CsPrCdTe3 (No. 63) by r2SCAN+rVV10 => bulk modulus B 20 GPa
β-MnO2 (No. 136) by r2SCAN+U => bulk modulus B 250 GPa [expt.: bulk modulus 260 GPa (pyrolusite, isothermal)]
Co3Ir5 (No. 15) by r2SCAN meta-GGA => bulk modulus B 295 GPa
Y2BeAlBO7 (No. 4) by r2SCAN meta-GGA => bulk modulus B 176 GPa
L10 CrPt by r2SCAN meta-GGA => bulk modulus B 197 GPa
NiAs-type MgTe (P63/mmc) by r2SCAN+rVV10 => bulk modulus B 52 GPa
Re3Os13 (No. 38) by r2SCAN meta-GGA => bulk modulus B 411 GPa
CaMg3(CO3)4 (R32) by r2SCAN meta-GGA => bulk modulus B 110 GPa
Y2Co3Al9 (No. 63) by r2SCAN meta-GGA => bulk modulus B 120 GPa
Na3CuFe2O6 (No. 12) by r2SCAN+U => bulk modulus B 127 GPa
ZnV2O4 (No. 227) by r2SCAN meta-GGA => bulk modulus B 197 GPa
scheelite-type RbReO4 by r2SCAN meta-GGA => bulk modulus B 22 GPa [expt.: bulk modulus 19.5 GPa (synchrotron powder XRD in a diamond-anvil cell)]